Calculated properties

At the r²SCAN level, FeNi$_{4}$Rh in Amm2 (+2% biaxial strain in the (001) plane, other dimensions held) shows a magnetization M of 1.13 μB per atom. At the evGW@r2SCAN level, BeCd$_{3}$S$_{2}$Se$_{2}$ in R3m shows a calculated min. direct gap of 2.301 eV. At the PBEsol level, CoInRu$_{4}$ in Pm shows a calculated E$_{g}$ of 0.00 eV. According to HISS, MgNbFe2 in Fm-3m has a calculated E$_{g}$ of 0.00 eV. According to PBEsol, BeMnTe2 in I-42d (remark: not the ground state) has an E$_{form}$ of -0.10 eV per atom. In the lab, BiCuO8W2 (P1) at ambient pressure shows a smallest direct gap of 1.95 eV (powder, optical absorption). At the evGW0@PBEsol level, BiCuO$_{8}$W$_{2}$ in P1 (at 10 GPa) shows a calculated min. direct gap of 1.149 eV. At the rev-vdW-DF2 level, FIrSe in P3m1 (on the lattice of IrSF) shows an incompressibility of 96 GPa. At the r2SCAN+rVV10 level, IrGa4Al in I4/mcm (-3.6% biaxial strain in the (001) plane) shows an E$_{strained}$ − E$_{unstrained}$ of 23.66 meV atom⁻¹ and a ⟨σ$_{∥}$⟩ (tension positive) of -6.786 GPa. At the OFR2 level, Mg$_{7}$Pb in P$\bar{6}$m2 shows an atomic volume of 22.6 Å³ per atom. At the PBEsol+SOC level, Fe$_{5}$Mo in P$\bar{6}$2m shows a magnetization M of 0.14 μB per atom. At the EAM (force field) level, AgCuPd$_{8}$ in P4/m shows a modulus of rigidity (Hill average) of 46.96 GPa, an E$_{Hill}$ of 129.6 GPa, an elastic modulus C$_{11}$ of 229.4 GPa, an elastic modulus C$_{12}$ of 146.9 GPa, an elastic modulus C$_{13}$ of 163.1 GPa and an elastic modulus C$_{33}$ of 215.6 GPa. At the mBEEF level, L12 Cu$_{3}$Pd (-2% uniaxial strain along [001]) shows an electronic DOS in a window of about ±0.2 eV centered on the Fermi energy of 0.366 states/eV per atom and a mean magnitude of the group velocity on the Fermi surface of 7.191 10⁵ m/s. According to rev-vdW-DF2+U, GeO$_{3}$Si in Pm$\bar{3}$m has a median photon energy of the optical transitions of 5.920 eV. At the r²SCAN level, CdGeO$_{4}$Zn$_{2}$ in P2/m shows an E$_{form}$ of -1.18 eV per atom. According to PBEsol, O$_{16}$SeSr$_{2}$TeV$_{4}$ in C2/m (+0.5% uniaxial strain along [100]) (remark: doubtful) has a hole eff. mass (directional harmonic avg.) of 3.025 mₑ. At the LDA level, W3VS3Se5 in P3m1 shows an electronic DOS in a window of about ±0.4 eV centered on the Fermi energy of 0.288 states/eV per atom, a spin polarization near the Fermi level of -4.77 % and a largest on-site spin moment of 0.364 μ_B. According to PBEsol, CaF$_{6}$Li$_{2}$Mg in R3 has an E$_{form}$ of -3.40 eV per atom. According to optB88-vdW, Bi$_{2}$Rb$_{2}$Sc$_{2}$Te in I4/mmm has an atomic volume of 38.5 Å³ per atom. According to r2SCAN+D3(BJ), ordered Sn$_{0.25}$Ge$_{0.75}$P in C2/m has an atomic volume of 22.8 Å³ per atom. According to GW (G₀W₀@r2SCAN), BrCl$_{5}$K$_{2}$Te in I4mm (+2.4% uniaxial strain along [100]) has a calculated E$_{g}$ of 3.95 eV. At the GFN1-xTB (tight binding) level, C$_{5}$Si$_{4}$Ti in R3m (+2% uniaxial strain along [1-100], other dimensions held) shows a hole eff. mass (directional harmonic avg.) of 1.289 mₑ, an E$_{strained}$ − E$_{unstrained}$ of 4.989 meV atom⁻¹ and an applied uniaxial stress (σ > 0 for tension) of 6.987 GPa. At the PET-OMAD-S (machine-learned potential) level, Ti8CuPdZn2 in I4/mmm shows a min. optical phonon freq. at Γ (imag. as negative) of 93.35 cm-1. According to HSE12, Rb2LiScH6 in Fm-3m (remark: doubtful) has a hole eff. mass (directional harmonic avg.) of 2.054 mₑ. At the HSE06@PBE level, AlGa$_{3}$O$_{8}$Zn$_{2}$ in R$\bar{3}$m shows a calculated E$_{g}$ of 4.66 eV. According to PBEsol, Mn2C in Pnnm has an electronic DOS in a window of about ±0.2 eV centered on the Fermi energy of 1.218 states/eV per atom, a spin polarization near the Fermi level of 39.82 % and a largest on-site spin moment of 1.508 μ_B. According to PBEsol, K2NiF4-type O$_{4}$Sr$_{2}$V (+1.5% biaxial strain in the (001) plane) has a magnetization M of 0.12 μB per atom. At the LDA level, Sc6BC in P2/m (+1.6% biaxial strain in the (001) plane) shows an electronic DOS in a window of about ±0.2 eV centered on the Fermi energy of 1.318 states/eV per atom. According to r2SCAN+D3(BJ), SSeTa in P$\bar{3}$m1 (on the lattice of ZrSeS) has an average distance from each atom to its closest neighbor of 2.583 Å and a ⟨d$_{NN}$⟩ (Ta site, 6-fold coordination) of 2.594 Å. At the r²SCAN level, InSnSb in I4mm shows a Debye temperature Θ$_{D}$ from the average sound velocity of 127.9 K. At the GW (G₀W₀@r2SCAN) level, CN in Pnnm shows a calculated min. direct gap of 6.611 eV. As measured, unstrained CoFe (Pm-3m) has an ordered moment of 2.9 μB (for Fe). According to WC, B2 CoFe (-0.8% uniaxial strain along [001]) has an electronic DOS in a window of about ±0.2 eV centered on the Fermi energy of 0.820 states/eV per atom, a mean magnitude of the group velocity on the Fermi surface of 3.656 10⁵ m/s, a spin polarization near the Fermi level of -61.82 % and a largest on-site spin moment of 2.730 μ_B. At the r²SCAN level, C$_{10}$H$_{6}$Br$_{2}$CuI$_{4}$N$_{2}$ in P$\bar{1}$ shows a calculated E$_{g}$ of 1.15 eV.